Calculated properties

Q: What does PBEsol give for orthorhombic NbTiSi4 (Amm2) (+1.5% [001] uniaxial strain)?
A: The first-shell Ti bond distance (max.) is 2.798 Å and the ⟨ε⊥⟩ is -0.296 %.

Q: What does RPBE+D3 give for a free-standing 2D crystal of BiSbSeTe2 (uniaxial strain of +0.8% in the sheet plane, transverse to the shortest primitive vector)?
A: The strain energy is 0.330 meV per atom and the uniaxial membrane stress (negative in compression) is 0.497 N/m.

Q: What does PBE give for rhombohedral CoPtTe2 (R-3m)?
A: The average volume per atom is 22.6 Å3/atom.

Task: estimate the PBE result for tetragonal InMg6LiO8 (P4/mmm).
Answer: E_f -2.43 eV/atom

In the lab, unstrained SnSe2 (CdI2 type, P-3m1) shows a smallest direct gap of 1.97 eV (single crystal, 77 K, allowed direct transitions, optical absorption edge).
Task: estimate the LDA (VWN) result for 1T-SnSe2 (under biaxial strain of +1% in the (0001) plane) (remark: doubtful: the gap is so narrow that the bands may be crossed or inverted).
Answer: calculated minimum direct energy gap 0.401 eV

Q: What does PBE give for trigonal HfSiC2 (P3m1)?
A: The calculated bandgap is 0.39 eV.

Task: estimate the PBE result for rhombohedral Nb3Ta2C5 (R-3m) (under biaxial strain of -1% in the (0001) plane).
Answer: N(E) within ~0.2 eV of EF 0.361 states/eV per atom, strain energy 4.444 meV per atom and mean in-plane normal stress in the tension-positive convention -6.123 GPa

Q: What does PBE give for orthorhombic TiHfSr2O6 (Amm2) (under biaxial strain of +1.5% in the (001) plane) (remark: doubtful)?
A: The hole eff. mass (directional harmonic avg.) is 1.373 m_0.

Task: estimate the PBE result for orthorhombic Al4CuIrRu2 (Pmmm) (biaxially strained by +2.25% in the (100) plane, cell otherwise fixed).
Answer: avg. NN distance rNN 2.609 Å, d_min(Cu–first shell) 2.637 Å and first-shell Cu bond distance (max.) 3.046 Å

Task: estimate the PBE result for orthorhombic Mo2W5 (Fmmm) (under biaxial strain of +1.5% in the (001) plane).
Answer: first-shell Mo bond distance (max.) 2.793 Å and out-of-plane strain normal to (001) -1.230 %

Task: estimate the PBE result for cubic PtTaSi (F-43m).
Answer: E_f -0.33 eV/atom

Experiment gives AlN (F-43m) a smallest direct gap of 5.93 eV (film, spectroscopic ellipsometry).
Task: estimate the r²SCAN result for rock-salt AlN (P = 3 GPa).
Answer: calculated minimum direct energy gap 6.689 eV

Task: estimate the PBEsol result for tetragonal Sn2HfSr3O9 (P4/mmm) (cell parameters taken from Sr3HfTi2O9).
Answer: effective mass of electrons 0.31 m_0

Task: estimate the SevenNet-0 (machine-learned potential) result for hexagonal ZnSe (P63mc) (cell parameters taken from ZnS).
Answer: elastic tensor component C44 13.70 GPa

Task: estimate the optB88-vdW result for HfTiO4 (Pmmn) (at 2 GPa).
Answer: hole eff. mass (directional harmonic avg.) 1.157 m_0

Q: What does PBEsol give for tetragonal NbNO (I41md) (+2% [110] uniaxial strain)?
A: The strain energy is 2.799 meV per atom and the longitudinal stress in uniaxial tension (+) or compression (−) is 3.546 GPa.

Task: estimate the PBEsol result for trigonal Mg4GeSiO8 (P3m1) (-1.6% [0001] uniaxial strain).
Answer: calculated bandgap 4.01 eV

Task: estimate the PBE result for LiBiSn2O6 (R3).
Answer: effective mass of electrons 1.01 m_0

Q: What does LDA give for monoclinic CSi7 (Pm) (remark: doubtful: it includes the strain energy of another functional's geometry)?
A: The E_f is 0.17 eV/atom.

Measurements on unstrained NaNiO2 (monoclinic Jahn-Teller distorted layered structure, C2/m) find an ordered moment of 1 μB (powder, for Ni, neutron diffraction).
Task: estimate the PBEsol result for NaNiO2 (P21/c) (+2% biaxial strain in the (001) plane).
Answer: largest local spin magnetic moment μ_spin 0.703 Bohr magnetons, strain energy 4.433 meV per atom and mean in-plane normal stress in the tension-positive convention 3.878 GPa

Q: What does LDA give for cubic Hf2SrPbO6 (Fm-3m)?
A: The average volume per atom is 13.5 Å3/atom.

Q: What does PBE give for trigonal SnSi3O8 (P3m1)?
A: The E_f is -2.34 eV/atom.

Task: estimate the PBEsol result for monoclinic Zn6MgO7 (C2/m).
Answer: unit cell dimension a 13.14 Å, b 3.019 Å, unit-cell edge length c 7.386 Å, volumetric mass density 6.462 g cm⁻³, avg. NN distance rNN 2.122 Å and ∠(a, c) of the conventional cell 112.0 deg

Task: estimate the SevenNet-0 (machine-learned potential) result for hexagonal Ga2Cu4Zr3 (P-62m).
Answer: E_f -0.33 eV/atom

Q: What does PBE give for trigonal Al2GaInN4 (P3m1) (under biaxial strain of +1% in the (11-20) plane)?
A: The effective mass of electrons is 0.22 m_0.

Task: estimate the vdW-DF-C09 result for trigonal Ti3YLa2O9 (P-3m1) (remark: doubtful: it includes the strain energy of another functional's geometry).
Answer: E_f -3.47 eV/atom

Task: estimate the PET-OMAD-S (machine-learned potential) result for TaVWN3 (Amm2).
Answer: average volume per atom 9.8 Å3/atom

Task: estimate the PET-OMat-S (machine-learned potential) result for rhombohedral FeBi2LuO6 (R3) (remark: without LO-TO splitting).
Answer: highest-frequency Γ mode without LO–TO splitting 621 cm⁻¹

Task: estimate the PBEsol result for tetragonal Sn2AgMg2 (I41/amd) (under biaxial strain of +0.75% in the (100) plane) (remark: doubtful).
Answer: strain energy 0.876 meV per atom

Task: estimate the PBEsol result for orthorhombic VTiNb2O8 (Pmmm) (under biaxial strain of -1.5% in the (001) plane).
Answer: first-shell Ti bond distance (max.) 2.039 Å and out-of-plane strain normal to (001) 0.725 %

Q: What does PBEsol give for rock-salt TiC (Fm-3m) (P = 2.5 GPa)?
A: The N(E) within ~0.2 eV of EF is 0.149 states/eV per atom and the Fermi velocity averaged over the Fermi surface is 5.634 10⁵ m/s.

Experiment gives unstrained CdS (P63mc) a volume of 25.12 Å³/atom (diffraction).
Q: What does Stillinger-Weber (force field) give for wurtzite CdS (P63mc) (-0.8% uniaxial strain along [11-20])?
A: The average volume per atom is 24.7 Å3/atom.